At the r²SCAN level, monoclinic W3Ta2TiAl2 (Pm) shows a mean distance d_avg of the 14 nearest atoms from the Ti site of 2.938 Å.
At the GGA-PBEsol level, Ti4CoCu8Al3 (P4/mmm) (+0.8% biaxial strain in the (001) plane) shows a strain along the (001) plane normal of -1.161 %.
According to PET-OMAD-S (machine-learned potential), InSc2CSn (P4/mmm) has a single-crystal elastic constant C44 of 41.20 GPa, a polycrystalline Poisson's ratio ν (Hill average) of 0.253, a longitudinal sound speed in the polycrystalline material of 5.189 km/s, a transverse acoustic velocity v_T in polycrystalline form of 2.986 km/s and an elastic Debye temperature θ_D of 373.4 K.
At the HSE level, rhombohedral Mg2MnBr6 (R-3) shows a calculated band gap of 4.93 eV.
At the r²SCAN level, 4H-SnS2 (+2% uniaxial strain along [11-20]) shows a median energy of optical transitions of 5.900 eV.
According to rVV10, triclinic C20H19NO4 (P-1) (-3.6% biaxial strain in the (010) plane, other dimensions held) (remark: doubtful) has a CBM effective mass of 5.44 mₑ.
According to r²SCAN, Cu2In3Bi2 (C2/m) (on the lattice of Cu2In3Sn2) has an average nearest-neighbor distance ⟨d_NN⟩ of 2.739 Å and a mean distance d_avg of the 10 nearest atoms from the Bi site of 3.179 Å.
At the SOGGA11 level, hexagonal Cu6ZnGa (P-6m2) shows an electronic density of states near the Fermi level (within about 0.2 eV) of 0.348 states/eV per atom.
At the HSEsol level, orthorhombic La4NiO8 (Cmmm) (+0.5% uniaxial strain along [001]) shows a calculated band gap of 2.01 eV.
According to GGA-PBEsol, tetragonal BaLuCuFeO5 (P4mm) (+0.75% uniaxial strain along [110]) (remark: not the ground state) has a magnetic moment per atom of 0.48 μB/atom.
According to r2SCAN+D3(BJ)-ATM, monoclinic C13H10N4Se5 (C2) has a calculated minimum vertical band gap of 0.927 eV.
According to TM, D019 MoCo3 has a magnetic moment per atom of 0.26 μB/atom.
According to GGA-PBEsol, monoclinic Ni3ZnAg2Cu9 (Cm) has an electronic density of states near the Fermi level (within about 0.4 eV) of 0.536 states/eV per atom.
According to r²SCAN, tetragonal NbWCo8 (P4/m) has an average volume per atom of 11.9 Å^3/atom.
At the GGA-PBEsol level, tetragonal AgNaZnSiTe4 (I-4) shows a softest optical mode frequency at q = 0 (negative if unstable) of 30.94 cm⁻¹.
At the r²SCAN level, cubic KSbF6 (Fm-3m) (+1% uniaxial strain along [001]) shows a calculated minimum vertical band gap of 6.436 eV.
At the r²SCAN level, tetragonal Rb2CaF2I2 (I4/mmm) shows a directionally averaged hole effective mass (harmonic mean) of 1.062 mₑ, an arithmetic mean of the Voigt and Reuss shear moduli of 13.72 GPa, a Hill-averaged Young's modulus of 33.73 GPa, a single-crystal elastic constant C11 of 49.30 GPa and a single-crystal elastic constant C12 of 27.40 GPa.
At the HSE level, rhombohedral ordered CaIrSi0.75Ge0.25 (R3) shows a calculated band gap of 0.00 eV.
According to HSE, orthorhombic BaCaPb (Pnma) (-0.5% biaxial strain in the (100) plane) has a calculated band gap of 0.65 eV.
According to MACE-MPA-0 (machine-learned potential), tetragonal Rh5Ni3 (I-4m2) (remark: without LO-TO splitting) has an ω_max(Γ) of 207 cm⁻¹.
At the PET-OMAD-S (machine-learned potential) level, Mg2Sn2HgTe5 (Cm) shows a bulk modulus K of 47 GPa.
According to MACE-MPA-0 (machine-learned potential), tetragonal Pd6AuCu (P4/mmm) has a bulk modulus K of 151 GPa.
According to GGA-PBEsol, orthorhombic Co10NiPtAl4 (Imm2) (-1.5% uniaxial strain along [100]) has an average volume per atom of 11.2 Å^3/atom.
According to PET-OMat-S (machine-learned potential), CrTa2Se4 (C2/m) has an arithmetic mean of the Voigt and Reuss shear moduli of 44.36 GPa, a Hill-averaged Young's modulus of 109.5 GPa, a polycrystalline Poisson's ratio ν (Hill average) of 0.235, a longitudinal sound speed in the polycrystalline material of 3.818 km/s, a transverse acoustic velocity v_T in polycrystalline form of 2.248 km/s and an elastic Debye temperature θ_D of 274.5 K.
At the HSE level, BaSn2Te3 (P-3m1) shows a calculated minimum vertical band gap of 0.971 eV and a directionally averaged hole effective mass (harmonic mean) of 0.216 mₑ.
According to GGA-PBEsol, cubic TiTaFeCo (F-43m) has an elastic Debye temperature θ_D of 364.1 K.
At the HSE level, tetragonal ordered InAs0.5P0.5 (P4/mmm) (+1.5% shear strain between [001] and [110]) shows a calculated band gap of 0.00 eV.
At the GGA-PBEsol level, Cu2CdGeTe4 (I-4) (-1.5% biaxial strain in the (001) plane) shows an average volume per atom of 27.9 Å^3/atom.
At the HSE level, Ta5NbSi4 (P4/m) shows an electronic density of states near the Fermi level (within about 0.2 eV) of 0.430 states/eV per atom.
At the r²SCAN level, Sn4SeS3 (Pm) (-1.2% biaxial strain in the (010) plane) shows a calculated minimum vertical band gap of 0.772 eV. As measured, SnS0.75Se0.25 (alloy, orthorhombic, Pnma) has a smallest direct gap of 1.2 eV (film, UV-Vis transmission).
At the GGA-PBEsol level, PbZrO3 (P4mm) shows a CBM effective mass of 0.33 mₑ.
At the PBEsol+DMFT level, 2H-NbS2 (P63/mmc) shows a max. long-lived d moment (PM state) of 0.248 μ_B, a largest instantaneous d-electron local moment of 1.690 μ_B and a quasiparticle mass enhancement 1/Z of 1.175.